DFT results

PBEsol+D3(BJ) predicts that perovskite GeMgO3 (Pnma) (remark: doubtful) has a directionally averaged hole effective mass (harmonic mean) of 1.415 m_0.

rVV10 predicts that a thin film exposing the (11-20) face of Ca2N (roughly 9 Å in thickness, outermost Ca sites occupied by Sr) has a WF of 2.6 eV.

DFT-PBEsol predicts that CSi4Sn (P2/c) has a mean Sn–neighbor distance (4 nearest neighbors) of 2.550 Å and a mean C–neighbor distance (4 nearest neighbors) of 1.956 Å.

PBE+D3(BJ) gives β-OPb an average volume per atom of 19 A^3/atom. When it is measured, the volume is 19.30 Å³/atom (diffraction).